DFT results

[r²SCAN+rVV10] hexagonal KGeSb (space group P63mc): shear modulus = 20 GPa, Young's modulus = 49 GPa
[r²SCAN+U] La3VO6 (space group Cmc21): shear modulus = 45 GPa, Young's modulus = 120 GPa
[r²SCAN+rVV10] orthorhombic PbCdSiS4 (space group Fdd2): shear modulus = 19 GPa, Young's modulus = 49 GPa
[r²SCAN+rVV10] TaNbTe6 (space group Amm2): shear modulus = 26 GPa, Young's modulus = 66 GPa
[r2SCAN] tetragonal Fe7Ni8Ga (space group I4/mmm): shear modulus = 79 GPa, Young's modulus = 209 GPa
[r2SCAN] hexagonal PrNi4B (space group P6/mmm): shear modulus = 75 GPa, Young's modulus = 196 GPa
[r2SCAN] SiTe2 (space group I-43m): shear modulus = 7 GPa, Young's modulus = 18 GPa
[r2SCAN] ZrO2 (space group Pbcn): shear modulus = 63 GPa, Young's modulus = 164 GPa [expt.: ZrO2 (phase not stated): shear modulus = 95 GPa (ceramic, 298 K, dense, CaO-stabilised), Young's modulus = 200 GPa]
[r²SCAN+rVV10] orthorhombic ZnCoS2 (space group Pmc21): shear modulus = 34 GPa, Young's modulus = 88 GPa
[r2SCAN] tetragonal BePt4S5 (space group P-4m2): shear modulus = 39 GPa, Young's modulus = 107 GPa
[r2SCAN] ZrRuRhAl (space group P4/nmm): shear modulus = 98 GPa, Young's modulus = 254 GPa
[r2SCAN] Ti2Cu2Be15 (space group R-3m): shear modulus = 132 GPa, Young's modulus = 299 GPa
[r²SCAN+U] cubic NaFe2Rh3O8 (space group P4332): shear modulus = 61 GPa, Young's modulus = 166 GPa
[r2SCAN] B2 ScRh (space group Pm-3m): shear modulus = 63 GPa, Young's modulus = 167 GPa
[r2SCAN] tetragonal Fe3Cu3Zn2 (space group P4/mmm): shear modulus = 44 GPa, Young's modulus = 119 GPa
[r2SCAN] NASICON-type CaZr4(PO4)6: shear modulus = 45 GPa, Young's modulus = 116 GPa
[r2SCAN] monoclinic YZrO3 (space group C2): shear modulus = 81 GPa, Young's modulus = 209 GPa
[r²SCAN+rVV10] orthorhombic Sr7LaSi16 (space group Cmmm): shear modulus = 28 GPa, Young's modulus = 73 GPa
[r2SCAN] ZrSnO4 (space group Pc): shear modulus = 85 GPa, Young's modulus = 220 GPa
[r2SCAN] monoclinic Pt5AsSe3 (space group Pc): shear modulus = 52 GPa, Young's modulus = 139 GPa
[r2SCAN] Suzuki phase Li6MgBr8: shear modulus = 16 GPa, Young's modulus = 40 GPa
[r2SCAN] tetragonal Ni4BeSi (space group P4/mmm): shear modulus = 116 GPa, Young's modulus = 298 GPa
[PBEsol] cubic Ni2HgIn (space group Fm-3m): shear modulus = 36 GPa, Young's modulus = 99 GPa
[r²SCAN+rVV10] Ba3CaCe4As8 (space group R-3m): shear modulus = 33 GPa, Young's modulus = 84 GPa
[r²SCAN+U] tetragonal CrTaO4 (space group P42/n): shear modulus = 40 GPa, Young's modulus = 108 GPa [expt.: CrTaO4 (alloy, P42/mnm): shear modulus = 107 GPa, Young's modulus = 268 GPa]
[r2SCAN] alpha-ThSi2-type LaSi2 (space group I41/amd): shear modulus = 42 GPa, Young's modulus = 108 GPa
[r2SCAN] orthorhombic BeSiAs2 (space group Pmc21): shear modulus = 63 GPa, Young's modulus = 152 GPa
[r2SCAN] rhombohedral TlInF6 (space group R-3): shear modulus = 17 GPa, Young's modulus = 42 GPa
[r²SCAN+U] tetragonal Ra2BaNiO4 (space group P4/nmm): shear modulus = 36 GPa, Young's modulus = 94 GPa
[r2SCAN] orthorhombic MoRuB4 (space group Pmmn): shear modulus = 246 GPa, Young's modulus = 581 GPa
[r2SCAN] Mn2Al2HfON4 (space group R-3m): shear modulus = 86 GPa, Young's modulus = 224 GPa
[r²SCAN+rVV10] chalcopyrite BeGeP2: shear modulus = 71 GPa, Young's modulus = 170 GPa